First-principles data

Pt2B (space group P63/mmc), Ru substituting for Pt, 1 in 16 | r2SCAN | a-axis lattice constant: 2.904 Å | c-axis length: 10.41 Å | ⟨dNN⟩ (dopant site, 3-fold coordination): 2.132 Å | relative change in volume per atom: -1.012 %
SrMgPt2Zn (space group I-4m2, No. 119) | r2SCAN | a-axis lattice constant: 4.199 Å | c-axis length: 11.62 Å
Ir2PdSn4 (space group R-3m, No. 166) | r2SCAN | a-axis lattice constant: 4.205 Å | c-axis length: 28.25 Å | ρ: 11.12 g/cm3 | mean nearest-neighbour (NN) spacing: 2.702 Å | smallest interatomic separation: 2.641 Å
TlFeS2 (space group C2/m) | r2SCAN (remark: not the ground state; doubtful) | a-axis lattice constant: 11.61 Å | lattice parameter b: 5.059 Å | c-axis length: 6.781 Å; vs measured: a = 11.637, b = 5.307, c = 6.819 Å (powder X-ray diffraction, on the paper's own axes)
Cs2Ga3 (space group Fmmm, No. 69) | r2SCAN | a-axis lattice constant: 8.768 Å | lattice parameter b: 8.768 Å | c-axis length: 16.63 Å
Ni4Cu4Zn (space group I4/mmm, No. 139), Au at the Cu position, sublattice concentration 1/12 | r2SCAN | a-axis lattice constant: 7.530 Å | c-axis length: 3.599 Å | ⟨dNN⟩ (dopant site, 12-fold coordination): 2.575 Å | relative change in volume per atom: 2.333 %
ordered In0.5Al0.5P0.625Sb0.375 (space group Pm, No. 6), Si at the P position (site 4 of 5), sublattice concentration 1/10 | r2SCAN | a-axis lattice constant: 8.448 Å | lattice parameter b: 4.119 Å | c-axis length: 12.65 Å | ⟨dNN⟩ (dopant site, 4-fold coordination): 2.506 Å | relative change in volume per atom: 0.211 %
AlCl3, Zn at the Al position in a sheet, sublattice concentration 1/8 | r2SCAN | a-axis lattice constant: 5.985 Å | out-of-plane distance between the outermost atoms: 2.720 Å | ⟨dNN⟩ (dopant site, 6-fold coordination): 2.421 Å | relative variation of the area per atom: 0.765 %
MgScAu2Si2 (space group Amm2, No. 38), Ge at the Si position, sublattice concentration 1/8 | r2SCAN | a-axis lattice constant: 6.916 Å | lattice parameter b: 4.199 Å | c-axis length: 7.271 Å | ⟨dNN⟩ (dopant site, 7-fold coordination): 2.687 Å | relative change in volume per atom: 0.668 %
enargite-type Cu3SbS4, P at the S position (site 2 of 3), sublattice concentration 1/16 | r2SCAN | a-axis lattice constant: 7.534 Å | lattice parameter b: 6.538 Å | c-axis length: 6.277 Å | ⟨dNN⟩ (dopant site, 4-fold coordination): 2.284 Å | relative change in volume per atom: -0.141 %
BaCu3O4 (space group Cmmm, No. 65), Bi at the Cu position (site 1 of 2), 8.33% Bi doping | PBEsol | a-axis lattice constant: 5.557 Å | lattice parameter b: 10.99 Å | c-axis length: 3.941 Å | ⟨dNN⟩ (dopant site, 4-fold coordination): 2.217 Å | relative change in volume per atom: 2.307 %
ordered In0.25Ga0.25Al0.5P (space group R3m, No. 160), Si at the P position (next to 3 Al and 1 Ga), sublattice concentration 1/16 | r2SCAN | a-axis lattice constant: 3.940 Å | c-axis length: 38.98 Å | ⟨dNN⟩ (dopant site, 4-fold coordination): 2.426 Å | relative change in volume per atom: 0.833 %
Mg4La2PtLi (space group Pm) | r2SCAN | a-axis lattice constant: 4.459 Å | lattice parameter b: 8.398 Å | c-axis length: 5.713 Å | ρ: 4.864 g/cm3 | mean nearest-neighbour (NN) spacing: 2.862 Å | Mg–neighbour distance averaged over the 12 closest atoms: 3.266 Å
Hf2ZrNb2S10 (space group P3m1, No. 156), vanadium at the Nb position (site 1 of 2), sublattice concentration 1/6 | r2SCAN+D3(BJ) | a-axis lattice constant: 3.553 Å | c-axis length: 29.17 Å | ⟨dNN⟩ (dopant site, 6-fold coordination): 2.488 Å | relative change in volume per atom: 0.226 %
In2AlN2As (space group Imm2, No. 44) | r2SCAN | a-axis lattice constant: 3.688 Å | lattice parameter b: 10.59 Å | c-axis length: 5.292 Å
ordered In1.5Ga1.5Se4 (space group R-3m, No. 166) | r2SCAN | a-axis lattice constant: 7.988 Å | c-axis length: 18.97 Å